Computed values

N2NbOY (Pmc21); DFT-PBEsol; cell volume per atom: 12.8 Å³/atom
(10-10) Pd2SnY surface (P63/mmc), slab thickness = 7.8 Å; HISS (remark: doubtful: it includes the strain energy of another functional's geometry); surface formation energy: 1.54 J/m2
(001) Bi2In3La surface (C2/c), slab thickness = 13.8 Å; hybrid DFT (HSE06) (remark: doubtful); mean density of states in a window of roughly ±0.2 eV centred on EF: 0.331 states/eV per atom
BaGa2Mg5 (Immm), neutral vacant Mg site (9-fold site), 32-atom cell, μi = μi(pure element); hybrid DFT (HSE06) (remark: doubtful: it includes the strain energy of another functional's geometry); formation energy E_f: 1.37 eV
AlAs7Ga7Sb (R3m); optB86b-vdW; calculated E_gap (HOMO-LUMO): 0.000 eV
Ag4Al3 (Cm), (010) surface, 7.4 Å film; HISS; vacuum work function: 4.10 eV
K2AuCoO4 (Amm2); hybrid DFT (HSE06); maximum site-projected spin moment: 1.744 Bohr magnetons
AlCoIrTa (P4mm), neutral vacant Al site, 32-atom cell, μi = μi(pure element); DFT-PBEsol; formation energy E_f: 3.73 eV
In4O9PZn4 (R3m), middle dopant–dopant configuration; PBEsol+D3(BJ); total spin magnetic moment of the cell: 1.946 Bohr magnetons; maximum site-projected spin moment: 0.593 Bohr magnetons
Al3CuMoNb (P63mc); PET-OMat-S (machine-learned potential); bulk elastic modulus: 147 GPa
(11-20) O3OsTl surface (R-3), slab thickness = 10.9 Å; hybrid DFT (HSE06); valence band maximum below the vacuum level: 4.35 eV
Bi4GeTe7 (P-3m1), P incorporated on the Bi sublattice (site 2 of 2), substitution level 1/12; DD-r²SCANH; calculated largest Eg near the Fermi energy: 0.817 eV; calculated E_gap (HOMO-LUMO): 0.817 eV; vs experiment: undoped Bi4GeTe7 (P-3m1): band gap 0.21 eV (powder, temperature dependence of resistivity in the intrinsic region)
CuAsO4 (I41md), (110) surface, 4.5 Å film; hybrid DFT (HSE06); calculated VBM–CBM gap: 2.27 eV
GeMgO8Zn5 (Immm); DFT-PBEsol; average distance d_avg from Zn to the 6 nearest atoms: 2.133 angstrom
Cu2HfTe3 (C2/m); DFT-PBEsol; cell volume per atom: 23.8 Å³/atom; vs experiment: volume 24.42 Å³/atom (diffraction)
rhombohedral double perovskite Ba2BiO6Ta, Hf incorporated on the Ba sublattice, substitution level 1/8; DFT-PBEsol; ⟨d⟩ from the doped site to its 3 NNs: 2.096 angstrom; lattice volume change on a per-atom basis: 0.406 %
(100) I5K2Mn surface (I4mm), slab thickness = 4.2 Å; r²SCAN+rVV10; surface formation energy: 0.18 J/m2
(11-20) C2GeTi4Zn surface (P-6m2), slab thickness = 6.1 Å; DFT (r2SCAN); mean density of states in a window of roughly ±0.2 eV centred on EF: 0.676 states/eV per atom
AgMgSr2 (P4/mmm), Sn incorporated on the Mg sublattice, substitution level 1/8; TM (remark: doubtful: it includes the strain energy of another functional's geometry); substitution energy E_sub: -1.58 eV
GeHf2 (I4/mcm), Sb incorporated on the Hf sublattice, substitution level 1/16; hybrid DFT (HSE06); substitution energy E_sub: 2.05 eV
CaO8S2Sr (P-3m1), N incorporated on the O sublattice (1-fold site), substitution level 1/24; DFT-PBEsol; substitution energy E_sub: 5.25 eV
Cl2Ni (P63mc), Te incorporated on the Cl sublattice (site 2 of 2), substitution level 1/16; DFT (LDA) (remark: doubtful: the moment doesn't fit the electron count, so bands are partly filled on this k-mesh); total spin magnetic moment of the cell: 14.07 Bohr magnetons; maximum site-projected spin moment: 1.399 Bohr magnetons
In3AlGaSbAs4 (Cm); DFT (r2SCAN) (remark: doubtful: the gap is so narrow that the bands may be inverted); hole eff. mass (directional harmonic avg.): 0.070 mₑ
AlTi2 (I4/mmm), neutral vacant Al site, 27-atom host supercell; HISS; mean density of states in a window of roughly ±0.4 eV centred on EF: 0.371 states/eV per atom
As2STe2 (R-3m), 2D form, thickness of 2 layers; DFT (LDA); average electron effective mass: 0.08 mₑ
matlockite-type BaFI (P4/nmm); DFT (r2SCAN); lattice constant a: 4.671 angstrom; unit-cell edge length c: 8.036 angstrom; vs experiment: a = 4.66 Å (PbFCl type)
AgIn2Sc3 (P4/mmm), neutral vacant Sc site (12-fold site), 24-atom cell, μi = μi(pure element); SevenNet-0 (machine-learned potential); formation energy E_f: 1.38 eV
BaBiLi (P4/nmm); DFT-PBEsol (remark: doubtful: the gap is so narrow that the bands may be crossed or inverted); calculated VBM–CBM gap: 0.11 eV
HfSe2Te2Zr (P3m1), neutral Te-on-Se antisite (site 2 of 4), 48-atom host supercell; rVV10; mean density of states in a window of roughly ±0.4 eV centred on EF: 0.257 states/eV per atom
AgNaSe4Y2 (P2/m), neutral vacant Y site (site 1 of 2), 32-atom host supercell; r²SCAN+rVV10 (remark: doubtful: the moment doesn't fit the electron count, so bands are partly filled on this k-mesh); total spin magnetic moment of the cell: 0.813 Bohr magnetons; maximum site-projected spin moment: 0.140 Bohr magnetons
(010) Au4Cu2Zn3 surface (C2/m), slab thickness = 7.6 Å; HISS (remark: doubtful); mean density of states in a window of roughly ±0.2 eV centred on EF: 0.270 states/eV per atom
Ba2InO6Sb (Fm-3m), Ga incorporated on the In sublattice, substitution level 1/4; DFT (r2SCAN); substitution energy E_sub: 0.10 eV